When Al3GaN4 [Cm] ((001) in-plane biaxial strain of -0.5%) is calculated with DFT (PBEsol), the calculated Eg^dir is 3.500 eV. Measurements on Al0.75Ga0.25N (alloy, wurtzite, P63mc) find a band gap of 5.25 eV (film, 300 K, deep-UV photoluminescence). We ran DFT-LDA on ScBi2SbSe6 [R3m] and found that its calculated Eg^dir is 0.349 eV. When Ga2SeTe3Tl2 [Fmm2] is calculated with HSE06 hybrid DFT, the calculated Eg^dir is 0.710 eV. We ran r2SCAN0 on GaN4Sc3 [P-43m] and found that its calculated Eg^dir is 4.370 eV. We ran DFT-LDA on Sr2AlBiO6 [Fm-3m] (on the lattice of Sr2AlTaO6) and found that its calculated Eg^dir is 0.601 eV. We ran PBEsol0 on CuAu-type CuInSe2 and found that its calculated Eg^dir is 0.820 eV. As measured, CuInSe2 (chalcopyrite, I-42d) has a band gap of 1.01 eV (quoted experimental gap-composition relation). When β-N4Si3 ((10-10) in-plane biaxial strain of -1%) is calculated with GFN1-xTB (tight binding), the calculated Eg^dir is 5.161 eV. Experiment gives unstrained N4Si3 (γ, spinel, Fd-3m) a band gap of 5.05 eV (direct). When AlB6N7 [Fmm2] is calculated with HSE06 hybrid DFT, the calculated Eg^dir is 4.944 eV. We ran DFT (PBE) on monoclinic BaBiO3 [C2/m] (+2.25% shear, axes [100] and [010]) (remark: doubtful: the gap is so narrow that the bands may be crossed or inverted) and found that its calculated Eg^dir is 0.844 eV. When GeSi9 [R3m] ((0001) in-plane biaxial strain of -2.25%) is calculated with DFT (PBE), the calculated Eg^dir is 1.624 eV. We ran DFT (PBEsol) on Cd4HfO8Sn [P2/m] ((010) in-plane biaxial strain of +0.5%) and found that its calculated Eg^dir is 0.680 eV. We ran HSE06 hybrid DFT on an ultrathin sheet of AsPSi2 (biaxial in-plane strain ε = +1%) and found that its calculated Eg^dir is 2.500 eV. When Ba2O6SnZr [P4/mmm] is calculated with RPBE, the calculated Eg^dir is 2.800 eV. Experiment gives BaZr0.5Sn0.5O3 (alloy, Pm-3m) a band gap of 4.2 eV (UV-vis diffuse reflectance at room temperature). We ran HSE06@PBE on vacancy-ordered double perovskite Br6Rb2Se and found that its calculated Eg^dir is 2.791 eV. We ran rev-vdW-DF2 on Hg2ClI [I4mm] (+1% uniaxial strain along [110]) and found that its calculated Eg^dir is 2.275 eV. We ran PBE0@PBE on La2YAl3O9 [P-3m1] (+0.8% uniaxial strain along [11-20]) and found that its calculated Eg^dir is 5.932 eV. We ran optB88-vdW on BiSSbTe2 [R3m] and found that its calculated Eg^dir is 0.247 eV. We ran PBE0@PBE on AlAs2Ga2P [P3m1] (uniaxially strained by +2.4% along [0001]) and found that its calculated Eg^dir is 2.085 eV. When Cl2MgNa4Te2 [I4/mmm] (uniaxially strained by -0.75% along [110]) is calculated with HSE06 hybrid DFT (remark: doubtful: the step to a band edge, which was taken from another method's bands, may not hold here), the calculated Eg^dir is 2.050 eV. We ran PBE0 on AlInO3 [R32] and found that its calculated Eg^dir is 4.969 eV. We ran r2SCAN+rVV10 on monoclinic Ga2O3 (uniaxially strained by +3% along [010]) and found that its calculated Eg^dir is 2.444 eV. Measurements on unstrained Ga2O3 (β, C2/m) find a smallest direct gap of 4.9 eV (ARPES). When lithium formate monohydrate (LiCH3O3) ((001) in-plane biaxial strain of -1.5%) is calculated with PBEsol+D3, the calculated Eg^dir is 5.147 eV. When cubic BaO3Sn is calculated with HSE06@PBE, the calculated Eg^dir is 2.441 eV. Measurements on BaO3Sn (Pm-3m) find a smallest direct gap of 3.5 eV (cubic perovskite, approximate). When zinc-blende AlAs [F-43m] (-4.5% biaxial strain in the (001) plane, other dimensions held) is calculated with PBE0@PBE, the calculated Eg^dir is 3.916 eV. When unstrained AlAs (F-43m) is measured, the smallest direct gap is 3.13 eV.